Calculated properties

* chalcopyrite silver aluminum selenide: HISS+SOC calculated band gap 2.7 eV; vs observed: band gap 2.55 eV (chalcopyrite)
* SnGe6Pb [R3m]: LAK calculated band gap 0.0 eV
* MgNi2Al intermetallic [P4/mmm]: HSE12s calculated band gap 0.0 eV
* CrCoPd2 [P4/mmm]: MS-PBEl calculated band gap 0.0 eV
* Sr2OI2 [Ibam], +2% biaxial strain in the (100) plane: HSE calculated band gap 4.3 eV
* Ta2Zr2Ru intermetallic [I4/mmm], on the lattice of Ta2Nb2Ru: HSE calculated band gap 0.0 eV
* Mg3BeSe2Te2 [R3m]: PBEsol+U+SOC calculated band gap 1.3 eV
* thorium osmium hydride ThOsH6 [R-3m]: HSE calculated band gap 3.2 eV
* cesium silver yttrium chloride Cs2AgYCl6 [Fm-3m]: mTASK calculated band gap 5.3 eV
* rhombohedral aluminum carbide, +1% uniaxial strain along [11-20]: r²SCAN calculated band gap 1.6 eV; vs observed: unstrained Al4C3 (R-3m): band gap 3.0 eV (approximate value)
* IrPt2 intermetallic [Immm]: HSE calculated band gap 0.0 eV
* wurtzite cadmium telluride [P63mc], +1.5% biaxial strain in the (11-20) plane, other dimensions held: DFT-LDA calculated band gap 0.3 eV; vs observed: CdTe (P63mc): band gap 1.47 eV (film, UV-Vis absorption)
* two-layer pseudowollastonite (CaSiO3) [C2/c], +2% biaxial strain in the (001) plane: r²SCAN calculated band gap 5.4 eV
* MnZn2CoSe4 [P-42m], +1.5% uniaxial strain along [001]: HSE calculated band gap 1.9 eV
* ScTiCu4In2 intermetallic [P4/mmm]: OFR2 calculated band gap 0.0 eV
* MoSn3S7Se [P3m1]: rVV10 calculated band gap 0.0 eV
* scandium copper silicide ScCuSi [P63/mmc], +1.6% biaxial strain in the (0001) plane, other dimensions held: DFT-LDA calculated band gap 0.0 eV
* CsSrH2F [P4/mmm], on the lattice of CsCaH2F: HSE calculated band gap 3.5 eV
* Mo5W intermetallic [Cmmm]: HSE calculated band gap 0.0 eV
* TaAs [Immm]: HSE calculated band gap 0.0 eV
* sodium barium arsenide NaBaAs [P4/nmm]: PBEsol+SOC calculated band gap 0.3 eV
* CdBiSbF8 [Cm], on the lattice of MgBiSbF8: DFT-LDA calculated band gap 4.0 eV
* Cu2ZnSiS2Te2 [C2], -1.5% biaxial strain in the (001) plane: HSE calculated band gap 1.8 eV
* copper aluminum tin oxide CuAlSn2O6 [R3], at 8 GPa: optB88-vdW calculated band gap 0.0 eV